Calculated properties

| Compound | Symmetry | Case | measured | Method | Remark | Bulk modulus [GPa] |
|---|---|---|---|---|---|---|
| Ru<sub>2</sub>IrNi<sub>2</sub>Al<sub>5</sub> | #99 | - | - | MACE-MPA-0 (machine-learned potential) | - | 194 |
| ordered InSe<sub>0.75</sub>S<sub>0.25</sub> | #156 | - | - | PBE+D3(BJ) | - | 29 |
| B2 HfRu | - | - | - | optB88-vdW | - | 200 |
| polar orthorhombic hafnium dioxide | #29 | - | HfO2 (PbCl2 type, Pnma): bulk modulus 340 GPa | MACE-MPA-0 (machine-learned potential) | - | 208 |
| strontium titanium oxide (SrTiO<sub>3</sub>) | #221 | at the lattice parameters of SrMnO<sub>3</sub> | unstrained SrTiO3 (Pm-3m): bulk modulus 179 GPa | RPBE | - | 209 |
| MgCdZn<sub>2</sub>Te<sub>4</sub> | #115 | - | - | MACE-MPA-0 (machine-learned potential) | - | 39 |
| Mn<sub>3</sub>Ni<sub>2</sub>AgP<sub>3</sub> | #38 | - | - | MACE-MPA-0 (machine-learned potential) | - | 90 |
| In<sub>6</sub>GaAs<sub>7</sub> | #160 | - | - | PET-MAD-S 1.6 (machine-learned potential) | - | 56 |
| KBiO2 | R-3m | - | - | MACE-MPA-0 (machine-learned potential) | - | 67 |
| InGaAlAs3 | Cm | - | - | r²SCAN | - | 68 |
| rock-salt zinc(II) oxide | #225 | - | bulk modulus 194 GPa (powder, 300 K, high-pressure X-ray diffraction) | LDA | - | 208 |
| fcc titanium | - | - | Ti (phase not stated): bulk modulus 109 GPa (120 K) | GGA-PBE | - | 108 |
| MgAg<sub>2</sub>SiS<sub>4</sub> | #82 | - | - | BLYP | - | 51 |
| ScHfFe<sub>4</sub> | #216 | - | - | PET-OMat-S (machine-learned potential) | - | 111 |
| Fe8Co5Pd3 | Cmm2 | - | - | EAM (force field) | doubtful: it relaxed to a cell whose proportions differ from the given one's by over 8% | 182 |
| FeNiCdPb | P4mm | - | - | PET-OMat-S (machine-learned potential) | - | 75 |
| MnPdCoCu<sub>5</sub> | #25 | - | - | PET-OMat-S (machine-learned potential) | - | 139 |
| HfSSe | P3m1 | - | - | PBE+D3(BJ) | - | 38 |
| HfZr2TiSi4 | Pm | - | - | PET-OMat-S (machine-learned potential) | - | 143 |
| Nb<sub>3</sub>Zr<sub>2</sub>N<sub>5</sub> | #166 | - | - | MACE-MPA-0 (machine-learned potential) | - | 294 |
| CuAgCl<sub>2</sub> | #123 | - | - | GGA-PBE | - | 48 |
| ordered InP<sub>0.5</sub>Sb<sub>0.5</sub> | #156 | - | - | MACE-MPA-0 (machine-learned potential) | - | 50 |
| lutetium tantalate (LuTaO<sub>4</sub>) | #65 | - | - | SevenNet-0 (machine-learned potential) | - | 177 |
| TiSSe | #164 | - | - | PBE+D3(BJ) | - | 45 |
| TaWRh<sub>6</sub> | #123 | - | - | PET-OMat-S (machine-learned potential) | - | 261 |
| CoPt<sub>3</sub>GeSi<sub>3</sub> | #6 | - | - | PET-OMat-S (machine-learned potential) | - | 167 |
| TiIrAl | P3m1 | - | - | GGA-PBE | - | 162 |
| Mn<sub>3</sub>Fe<sub>3</sub>Sn<sub>2</sub>N<sub>2</sub> | #115 | - | - | PET-OMat-S (machine-learned potential) | - | 94 |
| CsRbFCl | P4mm | - | - | vdW-DF-cx | - | 17 |
| CuZnO<sub>2</sub> | #115 | - | - | SevenNet-0 (machine-learned potential) | - | 136 |
| ordered Sn<sub>0.375</sub>Si<sub>0.625</sub> | #215 | - | - | GGA-PBEsol | - | 68 |
| ordered Sc<sub>0.5</sub>In<sub>0.5</sub>N | #166 | - | - | GGA-PBEsol | - | 196 |